Calculated properties

Hg4SeSTe2 in P4/mmm, #123
functional: HSE06
calculated band gap Eg: 0.0 eV

Zn5S3Se2 in R3m, #160, +1.5% biaxial strain in the (10-10) plane
functional: MACE-MPA-0 (machine-learned potential)
E_strained − E_unstrained: 3.448 meV/atom
mean biaxial stress (tension positive): 1.685 GPa

SiO2 (silica) in C2/c, #15
functional: PBEsol
remark: without LO-TO splitting
maximum zone-center phonon frequency (no LO-TO splitting): 1238 1/cm
experiment: SiO2 (P42/mnm): highest zone-centre phonon 966.2 cm⁻¹ (Raman)

WC in P63mc
functional: PBEsol
ΘD (elastic): 317.9 K
experiment: WC (P-6m2): Debye temperature 621 K (calorimetric, per gram-atom basis, average or preferred value, low-temperature heat capacity)

Co4N (tetracobalt nitride) in Pm-3m, #221, on the lattice of Mn4N
functional: PBEsol
magnetic moment per atom: 1.2 Bohr magnetons per atom

HfZr5N6 in P2/m, #10, -1.2% biaxial strain in the (001) plane
functional: r2SCAN
density of states within about 0.4 eV of the Fermi energy: 0.296 states/eV per atom

MoReS2Se2, 2D form, +1.5% uniaxial strain in its plane, at right angles to a shortest lattice vector
functional: WC
density of states within about 0.2 eV of the Fermi energy: 0.461 states/eV per atom

Si3C2Ge in Imm2, #44, +1.6% uniaxial strain along [100]
functional: PBEsol
a-axis lattice constant: 3.256 angstrom
cell length b: 10.11 angstrom
c: 4.799 angstrom
mass density: 3.805 g/cm³
average nearest-neighbor distance: 1.985 angstrom
shortest C–neighbor distance in the first coordination shell: 1.914 angstrom

CaZnPt3O8 in R3m, #160
functional: MACE-MPA-0 (machine-learned potential)
elastic modulus C44: 13.53 GPa
VRH Poisson's ratio: 0.377
longitudinal acoustic velocity (polycrystalline average): 4.466 km/s
transverse sound velocity vt of the polycrystalline aggregate: 1.984 km/s
ΘD (elastic): 284.5 K

MnFeNi2 in Pmmm, #47
functional: rSCAN
density of states within about 0.2 eV of the Fermi energy: 0.553 states/eV per atom
average vF: 4.676 10⁵ m/s
spin polarisation of the electronic states near the Fermi level: -50.04 %
maximum spin magnetic moment on a single atom: 3.764 μ_B

Hg2SSe in P3m1, #156, -3.6% biaxial strain in the (0001) plane
functional: PET-MAD-S 1.6 (machine-learned potential)
lowest optical phonon frequency at Γ (imaginary shown as negative): 17.48 1/cm

Li2SrSnS4 in I-42m, #121, at 3 GPa
functional: PBEsol
static dielectric constant κ: 10

Ge2Bi2Te5 in R3m, #160, +2.25% biaxial strain in the (0001) plane
functional: rSCAN
conduction-band effective mass: 0.34 m0

WMo3Te8 in P-6m2, #187
functional: PBE
calculated smallest direct gap: 0.950 eV

Ga2Ge4O11 in P-1, #2
functional: PBE0@PBE
calculated smallest direct gap: 4.626 eV

LuRu3C in Pm-3m, #221, -2.4% biaxial strain in the (110) plane
functional: PBEsol
density of states within about 0.2 eV of the Fermi energy: 0.714 states/eV per atom
E_strained − E_unstrained: 25.49 meV/atom
mean biaxial stress (tension positive): -12.67 GPa